First-principles data

Formula, Symmetry, Case, Method, Calculated minimum direct band gap [eV], experiment
LaCuOTe, P4/nmm, on the r2SCAN structure, DD-RSH-CAM with spin-orbit coupling, 2.41, "band gap = 2.31 eV (P4/nmm, 298 K, bulk)"
spinel ZnCo2O4, -, on the r2SCAN+U structure, B3LYP, 4.16, "ZnCo2O4 (Fd-3m): band gap = 1.3 eV (film, x-ray photoemission and absorption with optical spectroscopy)"
Gd2O3, Ia-3, -, HSE06+D3, 5.27, "Gd2O3 (C2/m): optical gap = 5.1 eV (roughly, at an unstated temperature, by electron energy-loss spectroscopy, on a thinned polycrystal)"
marcasite-type OsP2, Pnnm, on the r2SCAN structure, QSGW, 1.74, -
wolframite-type MgMoO4, -, -, HSE06 hybrid DFT, 4.10, "MgMoO4 (C2/m): optical gap = 4.97 eV (the energy at which the edge's Urbach tails converge, from 100 to 500 K, by optical absorption, on a single crystal)"
filled skutterudite CeFe4P12, -, on the r2SCAN structure, HSE06 hybrid DFT, 1.51, band gap = 0.15 eV (optical spectroscopy)
LiTi2O4 spinel, -, -, HSEsol, 0.37, -
perite PbBiO2Cl, -, -, r2SCAN0, 4.15, "optical gap = 2.45 eV (at an unstated temperature, by diffuse reflectance, on a powder)"